{"compound": "orthorhombic Be4 O3 S1", "space_group": "Imma", "method": "DFT (PBEsol)", "volume [Å³ per atom]": 8.9}
{"compound": "orthorhombic Ca2 O5 S1 Ti2", "space_group": "Fmm2", "method": "DFT (PBEsol)", "volume [Å³ per atom]": 13.7}
{"compound": "Pb3GeSn8S8Te2Se2", "space_group": "Cm", "method": "PET-MAD-S 1.6 (machine-learned potential)", "volume [Å³ per atom]": 28.4}
{"compound": "tetragonal Mg2 Pt1 Sn1", "space_group": "P4/mmm", "method": "DFT (PBEsol)", "volume [Å³ per atom]": 19.0}
{"compound": "monoclinic Br2 Cl4 Cs2 Zr1", "space_group": "C2/m", "method": "MACE-MPA-0 (machine-learned potential)", "volume [Å³ per atom]": 36.0}
{"compound": "orthorhombic Se1 Sr3 Te2", "space_group": "Immm", "method": "DFT (PBEsol)", "volume [Å³ per atom]": 34.0}
{"compound": "trigonal C1 Mo2", "space_group": "P-31m", "method": "PET-OMAD-S (machine-learned potential)", "volume [Å³ per atom]": 12.2}
{"compound": "rhombohedral Cl4 O3 S1 U2", "space_group": "R3m", "method": "LDA+U", "volume [Å³ per atom]": 20.8}
{"compound": "Y2CoAl", "space_group": "P4/mmm", "method": "PET-OMat-S (machine-learned potential)", "volume [Å³ per atom]": 21.3}
{"compound": "monoclinic Pb6 S1 Se3 Te2", "space_group": "C2", "method": "PET-OMAD-S (machine-learned potential)", "volume [Å³ per atom]": 29.7}
{"compound": "orthorhombic Al16 Nb1 Ni2 Ta4 Ti1", "space_group": "Fmm2", "method": "DFT (PBEsol)", "volume [Å³ per atom]": 15.3}
{"compound": "tetragonal Cd1 Mg2 S3 Se1 Zn1", "space_group": "P4/mmm", "method": "rMS-RPBEl", "volume [Å³ per atom]": 19.3}
{"compound": "orthorhombic Hf3 N4", "space_group": "Pnma", "method": "PET-OMAD-S+D3(BJ) (machine-learned potential)", "volume [Å³ per atom]": 11.6, "experiment": "Hf3 N4 (I-43d): volume 10.75 Å³/atom (diffraction)"}
{"compound": "tetragonal Al8 Co1 Mn3 Ni4", "space_group": "I4/mmm", "method": "DFT (r2SCAN)", "remark": "doubtful", "volume [Å³ per atom]": 12.4}
{"compound": "Ni2TeSe3", "space_group": "C2/m", "method": "r2SCAN+D3(BJ)", "volume [Å³ per atom]": 18.9}
{"compound": "Y4NiPd2PtAs4", "space_group": "Pm", "method": "MACE-MPA-0 (machine-learned potential)", "volume [Å³ per atom]": 19.9}
{"compound": "Ca3In4O9", "space_group": "R32", "method": "DFT (r2SCAN)", "volume [Å³ per atom]": 13.9}
{"compound": "monoclinic Ge1 Si3 Ti1 Zr1", "space_group": "C2", "method": "DFT (r2SCAN)", "volume [Å³ per atom]": 15.8}
{"compound": "monoclinic Mo1 Re1 S4", "space_group": "Pm", "method": "rVV10", "volume [Å³ per atom]": 18.5}
{"compound": "FeCo4Ni2", "space_group": "R3m", "method": "DFT (r2SCAN)", "volume [Å³ per atom]": 10.8}
{"compound": "monoclinic Ag1 Cu1 P6 Si4", "space_group": "Cm", "method": "SevenNet-l3i5 (machine-learned potential)", "volume [Å³ per atom]": 18.6}
{"compound": "orthorhombic O1 Zn1 Zr3", "space_group": "Cmcm", "method": "DFT (r2SCAN)", "volume [Å³ per atom]": 16.9}
{"compound": "tetragonal Hf3 O8 Zr1", "space_group": "I-42m", "method": "M06-SX", "volume [Å³ per atom]": 11.1}
{"compound": "tetragonal Hf1 Sb2 Sc1 Ti2", "space_group": "I4mm", "method": "DFT (PBEsol)", "volume [Å³ per atom]": 19.9}
{"compound": "trigonal Ga2 S1 Se1", "space_group": "P-3m1", "method": "rev-vdW-DF2", "volume [Å³ per atom]": 23.4}
{"compound": "tetragonal Al1 Ge2 La1 Ti1", "space_group": "I-4m2", "method": "DFT (PBEsol)", "volume [Å³ per atom]": 19.7}
{"compound": "monoclinic Pt4 S7 Se1", "space_group": "Pm", "method": "rev-vdW-DF2", "volume [Å³ per atom]": 19.3}
{"compound": "Pb3SnSe4", "space_group": "I4/mmm", "method": "PET-OMat-S (machine-learned potential)", "volume [Å³ per atom]": 29.5}
{"compound": "orthorhombic Nb2 Pb1 Sn2 Ti1 Zr3", "space_group": "Amm2", "method": "PET-OMat-S (machine-learned potential)", "volume [Å³ per atom]": 21.6}
{"compound": "rhombohedral N2 Na1 Ta1", "space_group": "R-3m", "method": "PET-MAD-S 1.6 (machine-learned potential)", "volume [Å³ per atom]": 11.8}
{"compound": "rhombohedral Li2 O4 W1", "space_group": "R-3", "method": "DFT (PBEsol)", "volume [Å³ per atom]": 13.6, "experiment": "volume 13.61 Å³/atom (diffraction)"}
{"compound": "monoclinic Ca2 Ga1 Ir1 O6", "space_group": "C2/m", "method": "DFT (PBEsol)", "volume [Å³ per atom]": 11.2}